TiSnS3Se in C2/m by PBEsol => volume 22 Å³ per atom
PdAuNiSn in P3m1, #156 by r2SCAN => volume 18 Å³ per atom
ZnCd₄S₄Te in I-4, #82 by MACE-MPA-0 (machine-learned potential) => volume 27 Å³ per atom
Hf₂Se (dihafnium selenide) in P6₃/mmc, #194 by revTPSS => volume 20 Å³ per atom
rock-salt InAs in Fm-3m, -3% uniaxial strain along [110] by HISS => volume 22 Å³ per atom [experimental value: unstrained InAs (F-43m): volume = 27.79 Å³/atom (diffraction)]
KHS in P21/m, +1.2% biaxial strain in the (001) plane by LDA (remark: doubtful: it relaxed to a cell whose proportions differ from the given one's by over 8%) => volume 21 Å³ per atom
wurtzite zinc oxide by LDA => volume 11 Å³ per atom [experimental value: volume = 11.80 Å³/atom (diffraction)]
HfIn₂ in P4/mmm, #123 by TM => volume 23 Å³ per atom
Mg₂CuGaSe₄ in I-42m, #121 by PET-OMat-S (machine-learned potential) => volume 25 Å³ per atom
Ba3Cd3SbAs2H3 in R3 by PET-OMAD-S (machine-learned potential) => volume 23 Å³ per atom
Ba₃Au₂Zn₂As₄ in P-3m1, #164, uniaxial strain ∥ [1-100]: +3% by BLYP => volume 29 Å³ per atom
LiRh₂Si in Immm, #71 by HSE06 => volume 12 Å³ per atom
In₂Al₃AsP₄ in R3m, #160 by r2SCAN => volume 23 Å³ per atom
TaV2C2 in Immm by r2SCAN+SOC => volume 11 Å³ per atom
YTaB₄ in P6/mmm, #191 by PBEsol => volume 10 Å³ per atom
CsSbN in C2/m, #12 by HSEsol => volume 37 Å³ per atom